Simulation summary

Compound, Space group, System, Method, Remark, Calculated band gap [eV], expt.
MgMo₂Se₄, Fd3̄m, -, DFT (LDA), not the ground state, 0.0, -
BaSrAl₄O₈, P1, -, DFT (r2SCAN), -, 4.8, -
NaMgSb, P4/nmm, -, DFT (LDA), -, 1.0, -
Pt2PdAl, Fmmm, -, hybrid DFT (HSE06), -, 0.0, -
CdSiP₂ (cadmium silicon phosphide), I4̄2d, "biaxial ε_∥ = -1%, (100) plane", DFT (r2SCAN), -, 1.5, unstrained CdSiP2 (I-42d): band gap 2.2 eV
Cu₂CdSiSSe₃, Cm, -, PBE0, -, 2.4, -
AgCu₇, Fm3̄m, -, hybrid DFT (HSE06), -, 0.0, -
anatase TiO2, I41/amd, +1.6% uniaxial strain along [001], DFT (r2SCAN), -, 2.6, "unstrained TiO2 (anatase, I41/amd): band gap 3.26 eV"
Cu₃Al₂, I4/mmm, in the unit cell of Pd₃Al₂, r2SCAN+rVV10, -, 0.0, "unstrained Cu3Al2 (δ): band gap 0 eV (metallic, no gap)"
In₃GaTeS₃, Pm, -, hybrid DFT (HSE06), -, 1.8, -
Pb₃ZnSeTe₃, Pm, -, DFT (r2SCAN), -, 0.6, -
Ga₄AlBN₆, R3, -, DFT (r2SCAN), -, 3.2, -
KCdAs, P4/nmm, -, vdW-DF3-opt2, doubtful: the gap is so narrow that the bands may be crossed or inverted, 0.1, -
ScIn₆GaN₈, P3m1, -, HISS, -, 1.8, -
Ca₂AgCuAs₂, P6̄m2, -, hybrid DFT (HSE06), -, 0.6, -
NaCd2AlSe4, I-4, at 2 GPa, GW (G0W0@r2SCAN), -, 2.9, -
SrPb₅Si₂Cl₄, C2/m, -, DFT (r2SCAN), -, 0.0, -
Y₂PtO₂, I4/mmm, -, AM05, -, 0.0, -
ordered InP₀.₈Sb₀.₂, Imm2, -, hybrid DFT (HSE06), -, 0.6, -
BaSnO₃ (barium stannate), R3̄, -, r2SCAN+D3(BJ)-ATM, -, 3.5, "BaSnO3 (perovskite, Pm-3m): band gap 3.1 eV"
InNiSb, F4̄3m, -, SOGGA, -, 0.0, -
MgGa2S3Se, P1, -, GLLB-SC, -, 4.3, -
Cs₂Na₃LiF₆, C2, -, DD-r2SCANH, -, 11.5, -
Zr3HfN2, Amm2, on the lattice of Zr3TiN2, WC, -, 0.0, -
ZnSbP, I212121, -, HISS+SOC, -, 0.6, -
Ba3Lu4O9, R-3, -, DD-r2SCANH, -, 6.0, "Ba3Lu4O9 (R3): band gap 5.64 eV (powder, diffuse reflectance)"
Ba₃Y₄O₉, R3, -, GW (G0W0@r2SCAN), -, 4.8, "band gap 5.59 eV (powder, diffuse reflectance)"
GaAlAs2, P3m1, "+1.5% biaxial strain in the (0001) plane, other dimensions held", DD-RSH-CAM, -, 1.4, -
BaMg, Pmma, -, hybrid DFT (HSE06), -, 0.0, -
Cd₃S₂Se, R3m, -, MVS, -, 1.9, -
In2Ge2Ga2Te3Se3, Amm2, -, DFT (r2SCAN), -, 0.0, -
NaBeAs, P4/nmm, -, LDA+SOC, -, 1.2, -